Calculated properties

rVV10 run on orthorhombic CaZrO3 (Pnma) finished: bulk modulus K = 153 GPa [measured: bulk modulus = 154 GPa]
revPBE run on fluorite ThO2 finished: bulk modulus K = 180 GPa [measured: bulk modulus = 196 GPa (fluorite, 298 K)]
HSE run on tetragonal TlInSe2 (I4/mcm) finished: bulk modulus K = 25 GPa
PBE+D3 run on CsCl-type CsBr (Pm-3m) finished: bulk modulus K = 15 GPa [measured: bulk modulus = 15.5 GPa (CsCl type)]
r2SCANh run on cubic ZnSe finished: bulk modulus K = 66 GPa [measured: bulk modulus = 62.4 GPa]
AFQMC, under hydrostatic pressure run on fluorite CeO2, geometry optimized with r2SCAN (remark: in a supercell of 6 atoms, carried to the infinite crystal by the RPA) finished: bulk modulus K = 227 GPa [measured: bulk modulus = 220 GPa (fluorite)]
r2SCAN+D4, Reuss's bound, as under hydrostatic pressure run on PbAlO(BO3) (Pnma) finished: bulk modulus K = 81 GPa
HSE run on NaBH4 (P42/nmc) finished: bulk modulus K = 20 GPa [measured: bulk modulus = 22.2 GPa (tetragonal)]